ordered Mg0.25Cd0.75Se in P-43m / DD-r²SCANH / calculated VBM–CBM gap: 2.34 eV
Zn3NCl2I in Pm / DFT-LDA / calculated VBM–CBM gap: 1.27 eV
MgCu4Al in F-43m, using the MgCu4In cell parameters / HSE06 hybrid DFT / calculated VBM–CBM gap: 0.00 eV
Ta2V3Mn in R-3m / WC / calculated VBM–CBM gap: 0.00 eV
PtSnSeS2 in C2/m, -1.5% biaxial strain in the (010) plane / r2SCAN meta-GGA / calculated VBM–CBM gap: 1.31 eV
AgTlSnF6 in P312 / DD-r²SCANH / calculated VBM–CBM gap: 7.13 eV
ZnGeN2 in I-42d, +1% biaxial strain in the (001) plane, other dimensions held / GGA-PBEsol / calculated VBM–CBM gap: 1.48 eV [experimental value: unstrained ZnGeN2 (orthorhombic, Pna21): band gap = 3.3 eV]
t-zirconium dioxide / DFT-LDA / calculated VBM–CBM gap: 3.94 eV [experimental value: band gap = 5.8 eV (tetragonal)]
Ba2Bi2O5 in P21/c / LMBJ / calculated VBM–CBM gap: 3.00 eV
LaAlCO in P63mc / HSE06 hybrid DFT / calculated VBM–CBM gap: 2.02 eV
Sr6SnSiNF in F-43m / DFT-LDA / calculated VBM–CBM gap: 0.00 eV
Li3SbS4 in P-43m, +0.5% biaxial strain in the (001) plane / HSE06 hybrid DFT / calculated VBM–CBM gap: 2.29 eV
V2NbCN2 in Imm2 / rev-vdW-DF2 / calculated VBM–CBM gap: 0.00 eV
GaAl5SbAs5 in P3m1, under biaxial strain of -3% in the (0001) plane / TPSSh / calculated VBM–CBM gap: 0.77 eV
Pb2HgZn3O6 in P3m1 / DFT-LDA (remark: doubtful: the gap is so narrow that the bands may be crossed or inverted) / calculated VBM–CBM gap: 0.05 eV
TlMgInI2Br4 in C2, using the TlCdInI2Br4 cell parameters / DD-PBE0+SOC / calculated VBM–CBM gap: 3.61 eV
Pd6Ge2Si in P-6 / HSEsol / calculated VBM–CBM gap: 0.00 eV
K2NaLiSe2 in P-4m2 / evGW0@r²SCAN / calculated VBM–CBM gap: 4.19 eV
hexagonal lanthana in P-3m1 / GGA-PBEsol / calculated VBM–CBM gap: 3.79 eV [experimental value: band gap = 5.8 eV (hexagonal)]
ordered Al0.25Ga0.75N in P-43m / LDA+SOC / calculated VBM–CBM gap: 2.46 eV [experimental value: Al0.25Ga0.75N (alloy, amorphous): optical gap = 4.1 eV (film, from transmission cutoff near 300 nm, UV-visible transmission)]
KInO2 in P-3m1 / DD-r²SCANH / calculated VBM–CBM gap: 4.91 eV
Ba3Lu4O9 in R32, under biaxial strain of -1% in the (0001) plane / r2SCAN meta-GGA / calculated VBM–CBM gap: 3.62 eV [experimental value: unstrained Ba3Lu4O9 (R3): band gap = 5.64 eV (powder, diffuse reflectance)]
2H-silicon, (11-20) biaxial strain, ε_∥ = +2%, ε_⊥ = 0 / SCC-DFTB (tight binding) / calculated VBM–CBM gap: 0.74 eV [experimental value: unstrained Si (4H, P63/mmc): optical gap = 1.2 eV (single crystal)]
Ca3MgPSbI2 in Pm / TM / calculated VBM–CBM gap: 0.79 eV
PbGe4S2Se3 in R3m / HSE06 hybrid DFT / calculated VBM–CBM gap: 0.78 eV
ScIrPtSn in I-4m2 / HSE06 hybrid DFT / calculated VBM–CBM gap: 0.00 eV
ScBiSb2Se2Te4 in Pm / mTASK / calculated VBM–CBM gap: 1.27 eV
Sc3AlO in Pmmm / HISS / calculated VBM–CBM gap: 0.00 eV
Li6S2Se in I4/mmm, under biaxial strain of -0.75% in the (001) plane / HSE06 hybrid DFT / calculated VBM–CBM gap: 4.05 eV
Zn6S3Se2Te in P31m / M06-2X / calculated VBM–CBM gap: 4.94 eV
Cs2ScInTe4 in C2 / HSE06 hybrid DFT / calculated VBM–CBM gap: 2.67 eV
ZrMo2C in Cmmm / GGA-PBEsol / calculated VBM–CBM gap: 0.00 eV